Simulation summary

crystal  symmetry  case  method  remark  result  observed
ordered Si0.5Ge0.25Sn0.25  #8  -  SevenNet-0 (machine-learned potential)  -  volume 24.4 Å³/atom  -
ordered Ba0.2Sr0.8  #166  (0001)-oriented surface, 17.2 Å thick film  r²SCAN  -  surface energy 0.37 J/m2  -
scheelite-type barium tungstate  #88  -  PW91  doubtful: it includes the strain energy of another functional's geometry  formation energy -2.73 eV/atom  formation enthalpy = -407.7 kcal/mol (298 K)
Rh2Cu3Al5  Cm  (010) surface, 4.1 Å film  r²SCAN  -  calculated band gap 0.00 eV  -
ferroelectric orthorhombic zirconium dioxide  -  (1 0 0)-oriented surface, 10.5 Å thick film  rigid-ion Morse (force field)  -  surface energy 2.40 J/m2  ZrO2 (monoclinic, P21/c): mean surface energy = 1.9 J/m² (surface enthalpy, derived from experimental data)
boron phosphide  #187  neutral O interstitial defect, 36-site supercell  HSE06@PBE  -  calculated widest gap near the Fermi level 0.954 eV; calculated gap between filled and empty levels 0.954 eV  undoped BP (F-43m): band gap = 2.0 eV (300 K)
2H-silicon  -  substitutional B atom, 1-in-36 replacement  r²SCAN  -  calculated widest gap near the Fermi level 0.548 eV; calculated gap between filled and empty levels 0.000 eV  undoped Si (4-layer polytype, P63/mmc): band gap = 1.2 eV (optical transmission)
wurtzite Si0.5Ge0.5  #186  (10-10)-oriented surface, film thickness: 6.8 Å, termination: H  GGA-PBEsol  doubtful  surface energy relative to the bulk and H2 molecules 0.240 J/m²  -
strontium hydride  #225  (1 1 0)-oriented surface, 8.3 Å thick film  PET-MAD-S 1.6 (machine-learned potential)  -  surface energy 0.60 J/m2  -
LaPt2Zn  P63/mmc  -  PET-MAD-S 1.6 (machine-learned potential)  -  formation energy -1.00 eV/atom  -
ordered W0.5Mo0.5SeTe  #187  neutral Mo-site vacancy, -0.75% biaxial epitaxial strain on (0001) (ordered-phase indexing), 24-atom simulation cell  rev-vdW-DF2  -  mean outward shift of the defect site's first shell of neighbours -0.035 Å; largest shift of a host atom 0.038 Å  -
Fe3Sn  #225  (1 1 0)-oriented surface, 8.4 Å thick film  GGA-PBEsol  -  mean distance to the nearest neighbour 2.491 Å; distance between the film's outermost nuclei 7.239 Å; shortest distance between two atoms 2.399 Å  -
Cd3Hg3S3TeSe2  #157  -  r²SCAN  -  calculated band gap 0.21 eV  -
ScIn2AlN4  Cm  (010) surface, 5.1 Å film  GGA-PBE  -  calculated band gap 0.94 eV  -
ordered MoS0.25Se1.75  #156  neutral Se-site vacancy (site 1 of 7), supercell size: 36 atoms, reference: pure elements  r²SCAN+D3(BJ)  -  formation energy 3.12 eV  -
HfNi4As2  #136  (0 0 1)-oriented surface, 9.4 Å thick film  r²SCAN+rVV10  -  density of states within about 0.2 eV of the Fermi level 0.772 states/eV per atom  -